First-principles data

YSc3Au4 [R-3m]
functional: DFT-r2SCAN
reflectance trough wavelength: 510 nm
reflectance at the dip: 26 %

TcOs [P-6m2, No. 187]
functional: DFT-r2SCAN
EFG Vzz (Tc): -4.14 ×10²¹ V/m²
asymmetry parameter of the electric field gradient at Tc: 0.00
magnitude of the Tc quadrupole coupling constant: 12.9 MHz
highest ν_NQR(Tc): 2.15 MHz

KPu2F6 [I4/mmm, No. 139]
functional: r2SCAN+U
mean net atomic charge of K from Bader analysis: 0.90 e
mean net atomic charge of Pu from Bader analysis: 2.03 e
mean net atomic charge of F from Bader analysis: -0.83 e

CsKS [Pnma, No. 62]
functional: r2SCAN+rVV10
formation energy: -1.30 eV/atom

NiAuBi4 [C2/c, No. 15]
functional: r2SCAN+rVV10
absorption cross section per unit volume of a small sphere in water from 400 to 700 nm: 10 μm²/μm³
absorption cross section per unit volume of a small sphere in water from 700 to 1350 nm: 3.5 μm²/μm³

Y4BiN3 [P6_3/mmc, No. 194]
functional: DFT-r2SCAN
real relative permittivity (n² − k²) at 633 nm: -3.8
imaginary dielectric function ε2(633 nm): 4.4

C8H9N3S [P21]
functional: r2SCAN+rVV10
cell volume per atom: 9.2 Å³ per atom
experimental value: volume = 9.56 Å³/atom (113 K, diffraction)

SrCoNiGe2 [I-4m2]
functional: DFT-r2SCAN
Fermi-level density of states: 0.40 per eV per atom

Ni2CrTe3 [P2_1/m, No. 11]
functional: r2SCAN+rVV10
d(log moment)/d(log volume): 0.80
bulk modulus of elasticity: 31.0 GPa

TmOCl [R-3m, No. 166]
functional: r2SCAN+rVV10
shortest Tm–O bond length: 2.21 Å
shortest Tm–Cl bond length: 2.74 Å

C7H9Cl3GaN [P-1, No. 2]
functional: r2SCAN+SOC
r2SCAN+SOC band gap: 3.98 eV

CuCo11O16 [P2/m, No. 10]
functional: r2SCAN+U
elastic modulus c44: 109 GPa
elastic modulus c55: 110 GPa
elastic modulus c66: 58.9 GPa
elastic modulus c15: 1.0 GPa
elastic modulus c25: -1.9 GPa
elastic modulus c35: 3.9 GPa